Task: estimate the hybrid DFT (HSE06) result for MgCdTe2 (R3m) ((0001) in-plane biaxial strain of -0.75%).
Answer: theoretical Eg (direct) 2.198 eV

Q: What does GW (G0W0 from LDA) give for cubic BZO ((110) in-plane biaxial strain of -0.8%)?
A: The theoretical Eg (direct) is 4.982 eV.
In experiments on unstrained BaZrO3 (cubic perovskite, Pm-3m), the smallest direct gap is 5.3 eV (Γ-Γ).

Task: estimate the PBE0@PBE result for silicon dioxide (SiO2) (P1) ((001) in-plane biaxial strain of -2.4%).
Answer: theoretical Eg (direct) 8.351 eV
Experimentally, unstrained SiO2 (P42/mnm) has an optical gap of 8.75 eV (single crystal, 290 K, optical absorption threshold).

Q: What does PBE0 give for InAlN2 (P3m1)?
A: The theoretical Eg (direct) is 2.899 eV.
When Al0.5In0.5N (alloy, wurtzite, P63mc) is measured, the optical gap is 2.56 eV (film, sputtered on sapphire, degenerate n-type 10^20-10^21 cm-3, Burstein-Moss shifted).

Task: estimate the GW (G0W0 from PBE) result for BaAlGeH (P3m1).
Answer: theoretical Eg (direct) 1.465 eV

Task: estimate the HSE06@PBE result for Y3AlIn2N6 (P31m).
Answer: theoretical Eg (direct) 2.023 eV

Task: estimate the DFT (PBE) result for hafnia (HfO2) (P42/nmc).
Answer: theoretical Eg (direct) 4.928 eV
When HfO2 (phase not stated) is measured, the smallest direct gap is 5.9 eV.

Q: What does DFT (PBE) give for ZrTiO4 (P-4m2)?
A: The theoretical Eg (direct) is 2.438 eV.
Experimentally, ZrTiO4 (alloy, Pbcn) has a band gap of 3.65 eV (diffuse reflectance at room temperature).

Q: What does hybrid DFT (HSE06) give for cuprite copper(I) oxide (+2.4% (110) biaxial strain, out-of-plane dimension fixed)?
A: The theoretical Eg (direct) is 1.801 eV.
Measurements on unstrained Cu2O (cuprite, Pn-3m) find a band gap of 2.0 eV.

Task: estimate the hybrid DFT (HSE06) result for tausonite (STO) ((001) in-plane biaxial strain of +1%).
Answer: theoretical Eg (direct) 3.503 eV
When unstrained SrTiO3 (cubic perovskite, Pm-3m) is measured, the smallest direct gap is 3.75 eV.

Task: estimate the GFN1-xTB (tight binding) result for SiC4 (R3m) (+2% biaxial strain in the (0001) plane, other dimensions held).
Answer: theoretical Eg (direct) 2.507 eV

Q: What does HSE06@PBE give for monoclinic LiYO2 (P21/c) (+1.2% biaxial strain in the (001) plane)?
A: The theoretical Eg (direct) is 5.661 eV.

Task: estimate the hybrid DFT (HSE06) result for InGaN2 (R3m).
Answer: theoretical Eg (direct) 1.095 eV
When In0.5Ga0.5N (alloy, wurtzite, P63mc) is measured, the band gap is 1.75 eV (film, 295 K, optical absorption).

Q: What does vdW-DF-cx give for Mo4SeS7 (Cm) ((001) in-plane biaxial strain of +2.25%)?
A: The theoretical Eg (direct) is 1.423 eV.

Q: What does LDA (VWN) give for aluminium tantalate (AlTaO4) (P-4m2)?
A: The theoretical Eg (direct) is 3.000 eV.

Task: estimate the HSE06@PBE result for NaLaZr2O6 (Imm2).
Answer: theoretical Eg (direct) 5.829 eV

Q: What does DFT (PBEsol) give for SnPN3 (Amm2)?
A: The theoretical Eg (direct) is 1.333 eV.

Task: estimate the HSE06@PBE result for Sn3Se2S4 (P-1).
Answer: theoretical Eg (direct) 2.016 eV

Q: What does HSEsol give for Ba2TiSnO6 (P4/mmm) (-1.2% uniaxial strain along [001])?
A: The theoretical Eg (direct) is 3.409 eV.

Q: What does HSE06@PBE give for TaO2F (P42/mmc) (at 6 GPa)?
A: The theoretical Eg (direct) is 4.432 eV.
As measured, TaO2F (Pm-3m) at ambient pressure has an optical gap of 4.1 eV (powder, diffuse reflectance).

Q: What does GW (G0W0 from PBE) give for hexagonal chromium disilicide (+2.4% [0001] uniaxial strain)?
A: The theoretical Eg (direct) is 0.772 eV.
Measurements on unstrained CrSi2 (P6222) find a smallest direct gap of 0.67 eV (optical absorption).

Q: What does DFT (PBEsol) give for GaAlSb2 (P-4m2)?
A: The theoretical Eg (direct) is 0.591 eV.

Q: What does GLLB-SC give for KInTe2 (I4/mcm)?
A: The theoretical Eg (direct) is 2.083 eV.

Task: estimate the HSE06@PBE result for Al2PAs (Cm) (+1.6% (001) biaxial strain, out-of-plane dimension fixed).
Answer: theoretical Eg (direct) 2.501 eV